DFT results

Task: estimate the PBE+D3(BJ) result for MgSnO2 [Imma, #74] (+1.5% axial strain in the [010] direction).
Answer: a 5.535 Å, b lattice parameter 5.661 Å, c-axis length 8.426 Å, ρ 4.403 g cm⁻³, mean nearest-neighbor separation 2.067 Å and shortest center-to-vertex distance in the O coordination polyhedron 2.013 Å

Q: What does CHGNet 0.3.0 (machine-learned potential) give for MnZn3 [P63/mmc] (+2% uniaxial strain along [1-100])?
A: The volume per atom is 14.3 Å³ per atom.
Experiment gives unstrained MnZn3 (Pm-3m) a volume of 14.38 Å³/atom (diffraction).

Q: What does LDA give for L10 PtZn?
A: The volume per atom is 13.6 Å³ per atom.
Experiment gives it a volume of 14.40 Å³/atom (diffraction).

Q: What does r²SCAN give for Zr2V3C2N3 [I4mm, #107]?
A: The density of states N(E) averaged over approximately EF ± 0.2 eV is 0.666 states/eV per atom.

Q: What does PBEsol give for LaCu3Pt2 [P6/mmm] (-0.8% uniaxial strain along [1-100])?
A: The volume per atom is 16.4 Å³ per atom.

Task: estimate the WC result for CaMgCuS3 [P-62m].
Answer: calculated band gap 0.00 eV

Q: What does PBEsol give for Zn5S3Se2 [Cm, #8]?
A: The a is 6.694 Å, the b lattice parameter is 3.866 Å, the c-axis length is 15.98 Å, the ρ is 4.711 g cm⁻³, the mean nearest-neighbor separation is 2.344 Å and the conventional unit-cell parameter β is 98.02 °.

Task: estimate the r²SCAN result for CaAgGe [P-62m, #189] ((0001) in-plane biaxial strain of +1%).
Answer: density of states N(E) averaged over approximately EF ± 0.2 eV 0.523 states/eV per atom, energy relative to the unstrained structure 1.440 meV atom⁻¹ and average in-plane stress (σxx + σyy)/2 (tensile > 0) 1.046 GPa